ordered In0.25Ga0.75Sb (R3m), at 8 GPa; PET-OMat-S (machine-learned potential); volume 28 A^3/atom
pyrite-type zinc diselenide (Pa-3); PET-MAD-S 1.6 (machine-learned potential); volume 21 A^3/atom
SnPtS2Se2 (P3m1), -1.2% uniaxial strain along [1-100]; MACE-MPA-0+D3(BJ) (machine-learned potential); volume 22 A^3/atom
HfZrS2Se2 (P3m1), +2.4% biaxial strain in the (0001) plane; LDA; volume 23 A^3/atom
HfTa2Ge6 (C222), -2% biaxial strain in the (100) plane; r2SCAN; volume 16 A^3/atom
SnGeSb2Te5 (Cm), +2% uniaxial strain along [001]; PBE; volume 34 A^3/atom
TiTaWCo9 (P3m1); PBEsol; volume 11 A^3/atom
zinc-blende indium monophosphide, +1.6% uniaxial strain along [001]; GFN1-xTB (tight binding); volume 27 A^3/atom [expt.: unstrained InP (F-43m): volume = 25.27 Å³/atom (diffraction)]
Bi2YAlO6 (P4/mmm); r2SCAN; volume 13 A^3/atom
Sr3ZrHfTiO9 (Amm2); PET-OMat-S (machine-learned potential); volume 14 A^3/atom
BiCuSeO (P4/nmm); PET-MAD-S 1.6 (machine-learned potential); volume 17 A^3/atom
InGa3Al2P2As4 (P1); GFN1-xTB (tight binding); volume 23 A^3/atom